Computed values

Formula  Symmetry  Theory  Result  experiment
LaO9Sb3  C222_1, No. 20  PBE0@PBE  calculated direct band gap 4.102 eV  -
gamma-TiCu  P4/nmm  PET-MAD-S 1.6 (machine-learned potential)  formation energy -0.15 eV per atom  formation enthalpy -19.2 kJ/mol (powder, high-temperature calorimetry)